How well do first-principles methods describe C5H6AgN3O2 (Fdd2)?

### Volume
| source | value | notes |
|---|---|---|
| r2SCAN+rVV10 | 10.89 Å³/atom | calculated |
| expt. | 11.51 Å³/atom | 120 K, diffraction |